When ZrTiO4 [P2/c] (+2.4% biaxial strain in the (001) plane) is calculated with PBEsol, the calculated bandgap energy is 2.5 eV. As measured, unstrained ZrTiO4 (alloy, Pbcn) has a band gap of 3.65 eV (diffuse reflectance at room temperature). When rhombohedral Cs3LuCl3Br3 [R3m] is calculated with PBEsol (remark: doubtful), the direction-averaged hole mass m_h (harmonic mean) is 2.362 m_0.